First-principles data

PET-OMat-S (machine-learned potential) predicts that RuRh2Al4 (space group Cmmm) has an average volume per atom of 15.0 A^3/atom.
PET-MAD-S 1.6 (machine-learned potential) predicts that SnSi11 (space group P3m1) (remark: without LO-TO splitting) has a top zone-centre optical mode of 499 cm^-1.
AM05 predicts that Hf3Ti3Fe4Ni2 (space group I4/mmm) has a formation energy from the elements of -0.37 eV/atom.
DFT-LDA predicts that SrLiP (space group P-6m2) (ε_biax = +2.4% in the (11-20) plane) has a lowest zone-centre optic mode frequency (negative when imaginary) of 117.8 cm^-1.
GGA-PBEsol predicts that ZrMgN2 (space group I41/amd) (ε_biax = -2% in the (001) plane) has an energy relative to the unstrained structure of 13.54 meV per atom and a mean in-plane normal stress in the tension-positive convention of -9.886 GPa.
RPA@r2SCAN predicts that Al3CuNi2 (space group P-3m1) (remark: doubtful: it includes the strain energy of another functional's geometry) has a formation energy from the elements of -0.49 eV/atom.
PET-OMat-S (machine-learned potential) gives Nb3B4 (space group Immm) an average volume per atom of 10.6 A^3/atom. Measurements on it find a volume of 10.97 Å³/atom (diffraction).
r²SCAN predicts that AuCu3O2 (space group P2) has an electron band mass of 1.23 m_e.